Calculated properties

AuLi₃ (Fm3̄m, no. 225) | LDA | cell volume per atom: 14.2 Å3/atom [measured: volume 15.64 Å³/atom (diffraction)]